Zr2Pd2AlSb (I-42d, #122), (110)-oriented surface, 11.0 Å film by SevenNet-l3i5 (machine-learned potential) → surface formation energy 1.31 J m⁻²
In4GaN5 (Imm2, #44) by hybrid DFT (HSE06) → formation energy -0.01 eV atom⁻¹
SrYO (C2/m, #12), (001)-oriented surface, 7.8 Å film by GAM (remark: doubtful: it includes the strain energy of another functional's geometry) → surface formation energy 0.69 J m⁻²
HfSiO4 (I41/amd), Fe substituting for Si, 1 in 8 by DD-RSH-CAM (remark: doubtful: the run may have ended in a false, metastable or unconverged electronic or spin state) → computed largest gap near E_F 6.269 eV, computed E_gap (HOMO-LUMO) 0.000 eV; vs expt.: undoped HfSiO4 (amorphous): band gap = 6.0 eV
Ti4IrAu (P4/mmm, #123) by vdW-DF-C09 → computed E_g 0.00 eV
IrRh2In4 (R-3m), (10-11) surface, 11.5 Å film by r2SCAN+SOC → electronic density of states near the Fermi level (within about 0.2 eV) 0.575 states/eV per atom
Ga3S4 (C2/m, #12) by rev-vdW-DF2 → lattice parameter a 6.221 angstrom, b-axis lattice constant 3.576 angstrom, c-axis length 11.96 angstrom, crystallographic density D_x 4.282 g/cm3, avg. NN distance r_NN 2.422 angstrom, mean separation ⟨d⟩ between gallium and its 3 closest neighbors 2.407 angstrom
Ta7Se12 (C2/m, #12), two-dimensional (2D) nanosheet, 2 layers by rVV10 → work function φ 5.45 eV
Sc4Te4Se (C2/m), (110) surface, 15.1 Å film by hybrid DFT (HSE06) → computed E_g 0.00 eV
Fe2CoNi (P-6m2, #187) by PBEsol+DMFT → max. long-lived d moment (PM state) 1.320 Bohr magnetons, maximum instantaneous local moment of a d shell 2.180 Bohr magnetons
T′-lanthanum copper oxide, Sb atom occupying a Cu lattice site, 1 in 5 by PET-OMat-S (machine-learned potential) → ΔE_sub -0.67 eV
Y2C (yttrium hypocarbide) (P-3m1, #164) by MACE-MPA-0 (machine-learned potential) → atomic volume 24.1 Å³/atom; vs expt.: Y2C (R-3m): volume = 22.71 Å³/atom (diffraction)
RbCuO (I4/mmm, #139), Zn atom occupying a Cu lattice site, 1 in 12 by hybrid DFT (HSE06) (remark: doubtful: it includes the strain energy of another functional's geometry) → ΔE_sub 1.04 eV
CdI2-type stannic selenide, Ge atom occupying a Se lattice site, 1 in 18 by DFT-LDA (remark: doubtful: it relaxed to a cell whose proportions differ from the given one's by over 8%) → ΔE_sub 1.11 eV
YCuP (P-6m2, #187), (11-20)-oriented surface, 9.7 Å film by DFT (r2SCAN) → surface formation energy 1.58 J m⁻²
Ta6MoC7 (C2/m, #12), neutral C vacancy (site 3 of 4), 42-atom cell, from the pure elements by SG4 (remark: doubtful: it includes the strain energy of another functional's geometry) → defect formation enthalpy ΔH_f 0.31 eV
ZnBi2F8 (C2/m, #12), (010)-oriented surface, 7.3 Å film by HISS → computed minimum direct band gap 6.545 eV
NbV7Pd (Imm2, #44) by BEEF-vdW → electronic density of states near the Fermi level (within about 0.4 eV) 1.152 states/eV per atom, alloy formation enthalpy from the I4/mmm parent compounds Nb8Pd and V8Pd 14.31 meV per atom
Zr6Co3RuSn6 (P-6, #174) by PET-OMat-S (machine-learned potential) → shear modulus (VRH average) 47.37 GPa, polycrystalline Young's modulus (Hill) 124.5 GPa, maximum zone-centre phonon frequency ω_max of the modelled cell 210.8 cm⁻¹, alloy formation enthalpy from the P-62m parent compounds Zr3Co2Sn3 and Zr3Ru2Sn3 2.578 meV per atom, ν (Hill average) 0.315, polycrystalline longitudinal sound velocity 4.639 km s⁻¹
Co2GaAl (Fm-3m, #225), (110)-oriented surface, 4.0 Å film by hybrid DFT (HSE06) (remark: doubtful: the cells may be in different spin or electronic states, so their differences needn't come from the stated change) → work function φ 4.30 eV
FrNa2Li3P2 (R-3m, #166) by hybrid DFT (HSE06) → computed E_g 1.43 eV
Tl2AlGaSe4 (I-42m, #121) by PBEsol+D3 → atomic volume 25.1 Å³/atom
CoCu7 (P2/m), Fe substituting for Cu (site 4 of 5), 1 in 28 by DFT (r2SCAN) → ΔE_sub 0.21 eV
AgMnBr3 (C2/m, #12), Hg atom occupying an Ag lattice site, 16.7% Hg by PBEsol+DMFT → max. long-lived d moment (PM state) 4.857 Bohr magnetons, maximum instantaneous local moment of a d shell 4.871 Bohr magnetons